Within PET-OMat-S (machine-learned potential), ScInN2 (P4/mmm) (remark: doubtful) is found to have an average lattice thermal conductivity at 300 K of 12.51 W/m-K, a phonon thermal conductivity perpendicular to the c-axis at 300 K of 13.56 W/m-K, a κ_L,c(300 K) of 10.40 W/m-K and an average lattice thermal conductivity of the isotopically pure crystal at 300 K of 12.52 W/m-K.
Within PBEsol, zinc-blende aluminum arsenide (F4̄3m) is found to have an average lattice thermal conductivity at 300 K of 72.88 W/m-K and an average lattice thermal conductivity of the isotopically pure crystal at 300 K of 72.88 W/m-K. When it is measured, the thermal conductivity is 84 W/(m K) (bulk, approximate value).
Within PET-MAD-S 1.6 (machine-learned potential), dolomite C₂CaMgO₆ (P = 9 GPa) is found to have an average lattice thermal conductivity at 300 K of 7.659 W/m-K, a phonon thermal conductivity perpendicular to the c-axis at 300 K of 7.950 W/m-K, a κ_L,c(300 K) of 7.078 W/m-K and an average lattice thermal conductivity of the isotopically pure crystal at 300 K of 7.707 W/m-K. Measurements on C2CaMgO6 (R-3) find a thermal conductivity of 5.1 W/(m K) (polycrystal, 308 K, measured on a machined disk). Measurements on C2CaMgO6 (dolomite, R-3) at ambient pressure find a thermal conductivity of 4.7 W/(m K) (single crystal, in the basal plane, 298 K) and a thermal conductivity of 4.3 W/(m K) (single crystal, along c, 298 K).
Within PET-OMAD-S (machine-learned potential), wurtzite zinc sulphide (biaxially strained by -0.75% in the (0001) plane) is found to have an average lattice thermal conductivity at 300 K of 41.76 W/m-K, a phonon thermal conductivity perpendicular to the c-axis at 300 K of 41.62 W/m-K, a κ_L,c(300 K) of 42.05 W/m-K and an average lattice thermal conductivity of the isotopically pure crystal at 300 K of 47.65 W/m-K. Measurements on unstrained ZnS (phase not stated) find a thermal conductivity of 27 W/(m K) (grade ZnS(m)). Measurements on unstrained ZnS (wurtzite, P63mc) find a thermal conductivity of 27 W/(m K) (in the basal plane).
Within PET-OMAD-S (machine-learned potential), stishovite (silica) (uniaxial strain ∥ [110]: -1.2%) is found to have an average lattice thermal conductivity at 300 K of 88.59 W/m-K, a phonon thermal conductivity perpendicular to the c-axis at 300 K of 73.46 W/m-K, a κ_L,c(300 K) of 118.8 W/m-K and an average lattice thermal conductivity of the isotopically pure crystal at 300 K of 90.65 W/m-K. In experiments on unstrained SiO2 (P42/mnm), the thermal conductivity is 80 W/(m K) (single crystal, 295 K, time-domain thermoreflectance).
cubic LiF (lithium fluoride) (Fm3̄m) (P = 6 GPa) was studied in PBEsol, where its average lattice thermal conductivity at 300 K equals 24.61 W/m-K and its average lattice thermal conductivity of the isotopically pure crystal at 300 K equals 24.89 W/m-K. Experimentally, LiF (Fm-3m) at ambient pressure has a thermal conductivity of 14.09 W/(m K) (300 K).
Within PET-MAD-S 1.6+D3(BJ) (machine-learned potential), zinc-blende aluminum phosphide ([001], [110] shear strain component = +1.5%) is found to have an average lattice thermal conductivity at 300 K of 122.8 W/m-K and an average lattice thermal conductivity of the isotopically pure crystal at 300 K of 122.8 W/m-K. Experimentally, unstrained AlP (zincblende, F-43m) has a thermal conductivity of 0.9 W/(cm K).
Within PET-MAD-S 1.6 (machine-learned potential), ringwoodite (magnesium orthosilicate) (P = 7.5 GPa) is found to have an average lattice thermal conductivity at 300 K of 47.05 W/m-K and an average lattice thermal conductivity of the isotopically pure crystal at 300 K of 48.86 W/m-K. As measured, Mg2SiO4 (forsterite, Pnma) at ambient pressure has a thermal conductivity of 5.03 W/(m K) (293 K).
delafossite cuprous aluminate (R3̄m) (P = 16 GPa) was studied in PET-OMat-S+D3(BJ) (machine-learned potential), where its average lattice thermal conductivity at 300 K equals 80.88 W/m-K, its phonon thermal conductivity perpendicular to the c-axis at 300 K equals 81.31 W/m-K, its κ_L,c(300 K) equals 80.01 W/m-K and its average lattice thermal conductivity of the isotopically pure crystal at 300 K equals 82.32 W/m-K. Measurements on CuAlO2 (delafossite, R-3m) at ambient pressure find a thermal conductivity of 3.5 W/(m K) (298 K) and a thermal conductivity of 3.5 W/(m K) (298 K, bulk material).
Within PET-OMAD-S+D3(BJ) (machine-learned potential), trigonal ordered Ga₀.₅Al₀.₅P (P3m1) is found to have an average lattice thermal conductivity at 300 K of 45.80 W/m-K, a phonon thermal conductivity perpendicular to the c-axis at 300 K of 49.71 W/m-K, a κ_L,c(300 K) of 37.98 W/m-K and an average lattice thermal conductivity of the isotopically pure crystal at 300 K of 46.96 W/m-K.
Within PET-OMat-S (machine-learned potential), rhombohedral Al4C3 (R-3m) is found to have an average lattice thermal conductivity at 300 K of 23.12 W/m-K, a phonon thermal conductivity perpendicular to the c-axis at 300 K of 24.50 W/m-K, a κ_L,c(300 K) of 20.36 W/m-K and an average lattice thermal conductivity of the isotopically pure crystal at 300 K of 23.17 W/m-K.
Within PET-OMAD-S+D3(BJ) (machine-learned potential), cubic gallium arsenide (uniaxial strain ∥ [001]: +1.5%) is found to have an average lattice thermal conductivity at 300 K of 33.98 W/m-K, a phonon thermal conductivity perpendicular to the c-axis at 300 K of 33.60 W/m-K, a κ_L,c(300 K) of 34.74 W/m-K and an average lattice thermal conductivity of the isotopically pure crystal at 300 K of 34.63 W/m-K. As measured, unstrained GaAs (F-43m) has a thermal conductivity of 0.455 W/(cm K) (300 K, lattice part), a thermal conductivity of 0.48 W/(cm K), or 48 W/(m K) (rounded guide value) and a thermal conductivity of 0.46 W/(cm K) (300 K).
Within PET-OMAD-S (machine-learned potential), calcite calcium carbonate (R3̄c) (uniaxial strain ∥ [0001]: +3%) is found to have an average lattice thermal conductivity at 300 K of 2.920 W/m-K, a phonon thermal conductivity perpendicular to the c-axis at 300 K of 2.846 W/m-K, a κ_L,c(300 K) of 3.067 W/m-K and an average lattice thermal conductivity of the isotopically pure crystal at 300 K of 2.936 W/m-K. In the lab, unstrained CaCO3 (R-3c) shows a thermal conductivity of 0.046 W/(cm K) (single crystal, in the basal plane, at 273 or 293 K). In the lab, unstrained CaCO3 (calcite, R-3c) shows a thermal conductivity of 3.59 W/(m K) and a thermal conductivity of 5.526 W/(m K) (along c, 298 K).
T2-Al₂C₂Mg (P = 2 GPa) was studied in PET-OMat-S (machine-learned potential), where its average lattice thermal conductivity at 300 K equals 19.25 W/m-K, its phonon thermal conductivity perpendicular to the c-axis at 300 K equals 20.95 W/m-K, its κ_L,c(300 K) equals 15.86 W/m-K and its average lattice thermal conductivity of the isotopically pure crystal at 300 K equals 19.87 W/m-K.
B3 zinc oxide was studied in PBEsol, where its average lattice thermal conductivity at 300 K equals 51.13 W/m-K and its average lattice thermal conductivity of the isotopically pure crystal at 300 K equals 57.42 W/m-K. In experiments on ZnO (P63mc), the thermal conductivity is 54 W/(m K) (300 K, handbook value).
rhombohedral potassium niobate (R3m) was studied in PET-MAD-S 1.6+D3(BJ) (machine-learned potential), where its average lattice thermal conductivity at 300 K equals 8.860 W/m-K, its phonon thermal conductivity perpendicular to the c-axis at 300 K equals 8.831 W/m-K, its κ_L,c(300 K) equals 8.919 W/m-K and its average lattice thermal conductivity of the isotopically pure crystal at 300 K equals 8.921 W/m-K. When KNbO3 (orthorhombic, Amm2) is measured, the thermal conductivity is 4 W/(m K).